First-principles data

## C14H8Cl4N2OS (space group P-1)
r2SCAN+rVV10 results
volume: 12 A^3/atom

## monoclinic RbSrTaSe₄ (space group P2₁/m)
r2SCAN+rVV10 results
volume: 32 A^3/atom

## Y2Ni9In (space group Cmmm)
r²SCAN results
volume: 14 A^3/atom

## cuprosklodowskite (CuU₂Si₂O₁₀(OH)₂·6H₂O)
r2SCAN+U results
volume: 10 A^3/atom

## monoclinic LiLuP₄O₁₂ (space group C2/c)
r²SCAN results
volume: 12 A^3/atom

## Ba6PtAgAu (space group P-31c)
r²SCAN results
volume: 48 A^3/atom

## tetragonal BaMnCm₂S₅ (space group I4/mcm)
r²SCAN results
volume: 23 A^3/atom

## monoclinic K₂Tl₂P₂S₆ (space group C2/m)
r2SCAN+rVV10 results
volume: 27 A^3/atom

## trigonal Sr₂LaF₇ (space group P3m1)
r²SCAN results
volume: 15 A^3/atom

## Ca2Zn5Ge3 (space group P-4m2)
r²SCAN results
volume: 19 A^3/atom

## triclinic AgZn₂PuO₆ (space group P1)
r2SCAN+U results
volume: 13 A^3/atom

## trigonal Sn₃Se₂S (space group P3̄m1)
r2SCAN+rVV10 results
volume: 26 A^3/atom

## orthorhombic Nb₂Zn₃Al₃ (space group Pmmm)
r²SCAN results
volume: 15 A^3/atom

## orthorhombic USn₂S₄ (space group Pbam)
r2SCAN+rVV10 results
volume: 29 A^3/atom

## C6H12CaO14P2 (space group P-1)
r2SCAN+rVV10 results
volume: 10 A^3/atom
experiment: volume 10.33 Å³/atom (diffraction)

## tetragonal SrMgPtGe₂ (space group I4̄m2)
r²SCAN results
volume: 20 A^3/atom